Computed values

Q: What does DFT (PBEsol) give for VCoSi (space group F-43m)?
A: The me* is 0.32 m_e.

Q: What does MACE-MPA-0 (machine-learned potential) give for Ir2NiRhAl8 (space group C222)?
A: The volume per atom is 15.9 Å³ per atom.

Q: What does PET-OMat-S (machine-learned potential) give for strontium titanium oxide (SrTiO3) (space group P6_3/mmc) (remark: without LO-TO splitting)?
A: The highest Γ-point phonon frequency is 829 1/cm.
Experimentally, SrTiO3 (cubic perovskite, Pm-3m) has a highest zone-centre phonon of 546.1 cm⁻¹ (single crystal, 300 K, FTIR reflectivity).

Task: estimate the PW91 result for a freestanding sheet of Cr3Se4 (uniaxial strain of +2% parallel to the shortest primitive vector, no Poisson relaxation).
Answer: net magnetic moment μ 1.43 μB per atom

Task: estimate the PET-MAD-S 1.6 (machine-learned potential) result for La2YScO6 (space group Amm2) (pressurized to 5 GPa).
Answer: volume per atom 14.5 Å³ per atom

Q: What does DFT (LDA) give for PtPdSi (space group F-43m) (ε_[001] = +1.5%, uniaxial)?
A: The volume per atom is 14.8 Å³ per atom.

Q: What does HSEsol give for Pb2ScVO6 (space group Amm2) (constrained to the Pb2ScNbO6 lattice)?
A: The calculated band gap Eg is 3.20 eV.

Task: estimate the MS2 result for ordered Hf0.5Ti0.5C (space group C2/m) (ε_biax = +3.6% in the (100) plane).
Answer: DOS within ~0.2 eV of EF 0.144 states/eV per atom

Task: estimate the rev-vdW-DF2 result for GeBi3GaTe7 (space group P3m1).
Answer: volume per atom 31.7 Å³ per atom

Task: estimate the SCAN result for D023 zirconium trialuminide (space group I4/mmm) (pressurized to 5 GPa).
Answer: DOS within ~0.2 eV of EF 0.250 states/eV per atom

Task: estimate the DFT (PBE) result for WCrO6 (space group Cmm2) (strained +5.4% in shear between [010] and [001]) (remark: doubtful).
Answer: hole effective mass (harmonic mean over directions) 1.845 m_e

Q: What does SCAN give for Ba2Hf2O5S (space group Pmmm)?
A: The calculated Eg^dir is 2.790 eV.

Task: estimate the GW (G0W0 from PBEsol) result for hydrophilite (calcium chloride) (ε_biax = +2% in the (100) plane).
Answer: calculated band gap Eg 8.21 eV
Measurements on unstrained CaCl2 (Pnnm) find a band gap of 10.5 eV (single crystal, XPS and quantum yield).

Task: estimate the PET-OMAD-S (machine-learned potential) result for ordered Hf0.5Zr0.5O2 (space group Pmmn) (ε_biax = +0.75% in the (001) plane).
Answer: strain energy per atom 2.107 meV per atom and mean biaxial stress (tension positive) 4.067 GPa

Task: estimate the DFT (r2SCAN) result for CoIr3Ni2Si3 (space group P3m1).
Answer: DOS within ~0.2 eV of EF 0.618 states/eV per atom, electron spin polarization in an energy window around EF -31.28 % and largest local magnetic moment (spin contribution) 2.206 μ_B

Task: estimate the MACE-MPA-0 (machine-learned potential) result for cubic SnTiO3.
Answer: GH 78.69 GPa, modulus of elasticity (Hill average) 207.0 GPa, C11 298.9 GPa, C12 130.3 GPa and C44 75.17 GPa